Computed values

r²SCAN predicts that NbCsB2O6 [Pmn2_1] has a volume per atom of 14.8 Å^3/atom. Measurements on NbCsB2O6 (Pmn21) find a volume of 14.58 Å³/atom (diffraction).

r²SCAN+rVV10 gives HgCdS2 [Pmn21] a volume per atom of 24.6 Å^3/atom.